Computed values

formula  symmetry  case  lab value  theory  result
InBNAs  Cm  -  -  rev-vdW-DF2  density of states within about 0.2 eV of the Fermi energy 0.391 states/eV per atom; Fermi-surface average of v_F 4.870 10⁵ m/s
SnSiO4  Cmmm  +1.5% biaxial strain in the (010) plane, other dimensions held  -  PBE0@PBE  calculated E_g (direct) 4.321 eV
scandium aluminate  R3m  ε_[112̄0] = -2%, uniaxial  -  PET-MAD-S 1.6 (machine-learned potential)  strain energy E_s 3.111 meV/atom; uniaxial stress (+ tensile, − compressive) -4.888 GPa
TiSiC₂  P3m1  ε_biax = +1.5% in the (0001) plane  -  DFT (LDA)  electron effective mass m* 0.85 m_e
antimony pentafluoride  P6₃/mmc  -  -  HSE06@PBE  calculated bandgap energy 6.60 eV
ordered InSe₀.₂₅S₀.₇₅  P1  ε_biax = +1.5% in the (001) plane  -  PBE+D3(BJ)  directional harmonic mean hole mass ⟨1/m_h*⟩⁻¹ 0.320 m_e; strain energy E_s 1.868 meV/atom; half-trace of the in-plane stress tensor (compression negative) 0.866 GPa
ordered VW₀.₅Mo₀.₅  Fm3̄m  -  -  PET-OMat-S (machine-learned potential)  E_f -0.09 eV per atom
Mn3GaN  Pm-3m  spins alternating (111) planes  -  SCAN  net magnetic moment μ 0.00 μB/atom
orthorhombic tridymite (silicon dioxide)  C222₁  ε_[100] = -0.75%, uniaxial  unstrained SiO2 (P42/mnm): optical gap 8.75 eV (single crystal, 290 K, optical absorption threshold)  HSE06@PBE  calculated E_g (direct) 7.377 eV
chalcopyrite magnesium silicon nitride  -  ε_biax = +2.25% in the (001) plane  unstrained MgSiN2 (Pna21): density 3140 kg/m³ (ceramic, 300 K)  DFT-PBE  a 4.727 angstrom; cell parameter along the c axis 7.795 angstrom; ρ 3.066 g/cm³; avg. NN distance r_NN 1.858 angstrom; smallest first-neighbour distance of nitrogen 1.766 angstrom; first-shell N bond distance (max.) 1.766 angstrom
VTi₃Si₄  Pmmm  -  -  DFT-PBEsol  ρ 4.628 g/cm³; avg. NN distance r_NN 2.556 angstrom; a 3.501 angstrom; cell parameter along the b axis 4.181 angstrom; cell parameter along the c axis 7.523 angstrom; V-site bond length averaged over the 12 nearest neighbours 2.686 angstrom
IrLi₃N  Pm3̄m  -  -  SevenNet-0 (machine-learned potential)  E_f 0.49 eV per atom
GeC  R-3m  -  -  DFT-PBE  ρ 5.567 g/cm³; avg. NN distance r_NN 1.791 angstrom; a 3.253 angstrom; cell parameter along the c axis 16.53 angstrom; Ge-site bond length averaged over the 3 nearest neighbours 2.015 angstrom
chromium monoxide  P4₂/mmc  ε_biax = -1.6% in the (001) plane  -  SCAN  net magnetic moment μ 0.00 μB/atom
arsenic(III) iodide  P6₃  fixed PI₃ cell  -  r2SCAN+D3(BJ)  lowest q = 0 optical phonon frequency ν_opt (minus sign if imaginary) 31.33 1/cm
PdPtSi  P6̄2m  -  -  DFT-PBEsol  density of states within about 0.2 eV of the Fermi energy 0.180 states/eV per atom